Within GGA-PBEsol, Ta3NbC4 (C2/m) (-0.8% uniaxial strain along [010]) is found to have a volume per atom of 10.9 Å³/atom.

Ba3SrTa2O9 (P-3m1) was studied in GGA-PBEsol, where its volume per atom equals 15.4 Å³/atom. When Ba3SrTa2O9 (P63/mmc) is measured, the volume is 16.34 Å³/atom (diffraction).

MgCdPCl (Pmm2) was studied in RPBE, where its volume per atom equals 28.9 Å³/atom.

Within PET-MAD-S 1.6 (machine-learned potential), SnMoO4F2 (Pmmm) (at 2 GPa) is found to have a volume per atom of 14.9 Å³/atom.

ordered Sr0.5Ca0.5TiO3 (P4/mmm) was studied in GGA-PBE, where its volume per atom equals 12.0 Å³/atom.

ordered Mg0.5Cd0.25Zn0.25O (P3m1) (P3m1 order with 30% unlike pairs) was studied in MACE-MPA-0+D3(BJ) (machine-learned potential), where its volume per atom equals 13.0 Å³/atom.

Within PET-MAD-S 1.6 (machine-learned potential), ordered In0.625Al0.375N (P3m1) is found to have a volume per atom of 13.5 Å³/atom.

Within r2SCAN+rVV10, rock-salt zinc oxide is found to have a volume per atom of 9.7 Å³/atom. As measured, ZnO (P63mc) has a volume of 11.90 Å³/atom (293 K, diffraction).

ordered InSe0.625S0.375 (P3m1) was studied in PBE+D3(BJ), where its volume per atom equals 28.1 Å³/atom.

Within PET-OMAD-S (machine-learned potential), PtCuSn2 (P-3m1) (+1.6% biaxial strain in the (0001) plane) is found to have a volume per atom of 19.6 Å³/atom.

ordered Hf0.5Zr0.5O2 (Cmmm) was studied in GGA-PBEsol, where its volume per atom equals 12.6 Å³/atom.

ZrTiN (Pmn21) was studied in GGA-PBE, where its volume per atom equals 14.3 Å³/atom.

Within PET-OMAD-S (machine-learned potential), Ru2NbVN4 (Cm) is found to have a volume per atom of 9.7 Å³/atom.

ordered Sc0.25Ga0.25Al0.5N (P3m1) was studied in rSCAN, where its volume per atom equals 11.7 Å³/atom.

RuPt2Ni3Si3 (Amm2) was studied in GGA-PBEsol, where its volume per atom equals 12.3 Å³/atom.

Within r²SCAN, Pb5C4Ge (Imm2) is found to have a volume per atom of 21.0 Å³/atom.

NaLaTi2O6 (sodium lanthanum titanate) (I-42m) (+1.2% biaxial strain in the (100) plane) was studied in GGA-PBE, where its volume per atom equals 12.0 Å³/atom.

Within GGA-PBE, β-GaAlO3 (+3% uniaxial strain along [010]) is found to have a volume per atom of 10.6 Å³/atom.

ordered In0.25Ga0.25Al0.5Sb (P1) (Cm order with 54% unlike pairs) was studied in r²SCAN, where its volume per atom equals 30.7 Å³/atom.

ordered W0.5Mo0.5PBr (P-6m2) was studied in rev-vdW-DF2, where its volume per atom equals 18.7 Å³/atom.

Within MACE-MPA-0 (machine-learned potential), B1 barium sulfide (at 3 GPa) is found to have a volume per atom of 31.7 Å³/atom. In the lab, BaS (Fm-3m) at ambient pressure shows a volume of 32.58 Å³/atom (diffraction).

Within GGA-PBEsol, YLuF6 (P2/m) is found to have a volume per atom of 14.0 Å³/atom.

ordered Ga0.75Al0.25P0.125As0.875 (P3m1) was studied in GGA-PBEsol, where its volume per atom equals 22.4 Å³/atom.

half-Heusler YNiBi was studied in CHGNet 0.3.0+D3(BJ) (machine-learned potential), where its volume per atom equals 22.1 Å³/atom.

Within PET-OMat-S (machine-learned potential), IrCu2 (I4/mmm) is found to have a volume per atom of 12.9 Å³/atom.

Within rigid-ion Morse (force field), Sr2TiSnO6 (I4/m) (+0.8% uniaxial strain along [100]) (remark: doubtful: this method may have relaxed the cell to another structure than the given one) is found to have a volume per atom of 12.8 Å³/atom.

BePr3PSe4 (P-43m) was studied in MACE-MPA-0 (machine-learned potential), where its volume per atom equals 28.0 Å³/atom.

Cs2CuInI6 (Fm-3m) (at 2 GPa) was studied in r²SCAN, where its volume per atom equals 37.0 Å³/atom.

Within SevenNet-0 (machine-learned potential), ordered AlAs0.75Sb0.25 (R3m) is found to have a volume per atom of 25.0 Å³/atom.

Within GGA-PBEsol, MoOS (Cmmm) is found to have a volume per atom of 14.0 Å³/atom.

Within rev-vdW-DF2, CuBiH4 (Cmmm) is found to have a volume per atom of 11.3 Å³/atom.

CuIn (R-3m) was studied in PET-MAD-S 1.6 (machine-learned potential), where its volume per atom equals 17.6 Å³/atom.